First-principles data

MoW<sub>2</sub>TiS<sub>8</sub> in Pmm2 | PBE+D3(BJ) | volume per atom 17.5 Å^3/atom
HfO2 in Pa-3 | MACE-MPA-0 (machine-learned potential) | G<sub>VRH</sub> 104.7 GPa | polycrystalline Young's modulus (Hill) 273.9 GPa | elastic tensor component C<sub>11</sub> 413.3 GPa | elastic tensor component C<sub>12</sub> 149.7 GPa | elastic tensor component C<sub>44</sub> 89.73 GPa | isotropic Poisson ratio (VRH) 0.308 [lab value: HfO2 (P21/c): shear modulus = 109.2 GPa (powder, sonic resonance at room temperature); HfO2 (phase not stated): Young's modulus = 220 GPa, Poisson's ratio = 0.25 (bulk value)]
BiNbO4 in Cmmm | vdW-DF-cx | lowest Γ-point phonon frequency excluding acoustic modes (imaginary reported as negative) -163.4 cm^-1
BiPb<sub>2</sub> in P6/mmm | PET-OMAD-S (machine-learned potential) | volume per atom 30.2 Å^3/atom
AuPtGe<sub>2</sub> in Pnnm | DFT-r2SCAN | computed electronic band gap 0.00 eV
WS<sub>2</sub>, isolated sheet, -0.75% in-plane biaxial strain | DFT-r2SCAN (remark: without LO-TO splitting) | highest phonon wavenumber at q = 0 (without LO–TO splitting) 440 cm^-1
SnTiCa<sub>2</sub>O<sub>6</sub> in Pmm2 | rigid-ion Morse (force field) (remark: doubtful: the cell is unstable against strain in DFT) | bulk modulus B<sub>0</sub> 167 GPa
Fe4HgPb in P-6m2 | DFT (LDA) | average DOS within approximately ±0.2 eV of the Fermi level 1.056 states/eV per atom | spin polarization near E<sub>F</sub> -60.02 % | maximum local spin moment 2.587 μB
hcp Nb | DFT-PBEsol | volumetric mass density 8.592 g cm⁻³ | mean distance to the closest neighbouring atom 2.831 Å | cell parameter a 2.831 Å | cell length c 5.174 Å | mean bond length between the Nb site and its 12 nearest neighbours 2.946 Å [lab value: Nb (Im-3m): density = 8.6 g/cm³ (wire)]
D019 YAl3 in P63/mmc, -2.4% biaxial strain in the (0001) plane | DFT (LDA) | lowest Γ-point phonon frequency excluding acoustic modes (imaginary reported as negative) 140.2 cm^-1
GeFe2O4 in Fd-3m | revPBE | average DOS within approximately ±0.4 eV of the Fermi level 0.487 states/eV per atom | spin polarization near E<sub>F</sub> -98.93 % | maximum local spin moment 3.588 μB [lab value: ordered moment = 3 μB (for Fe, give or take 0.1, in a non-coplanar order with six propagation vectors, by neutron diffraction, on a single crystal)]
AlFeGd in Amm2 | PBE+U | cell parameter a 8.785 Å | lattice parameter b 5.464 Å | cell length c 9.315 Å
ReCr in Pm-3m, under an applied pressure of 16 GPa | DFT-PBE | volume per atom 12.7 Å^3/atom
HfZrCN in P3m1 | DFT (LDA) | volume per atom 12.2 Å^3/atom
Fe<sub>5</sub>Mn<sub>2</sub> in R-3m | MEAM (force field) (remark: without LO-TO splitting) | highest phonon wavenumber at q = 0 (without LO–TO splitting) 247 cm^-1
SnPdNiAu in P3m1 | revPBE (remark: doubtful: the k-mesh, or the interpolation on it, may be too coarse) | average DOS within approximately ±0.2 eV of the Fermi level 0.484 states/eV per atom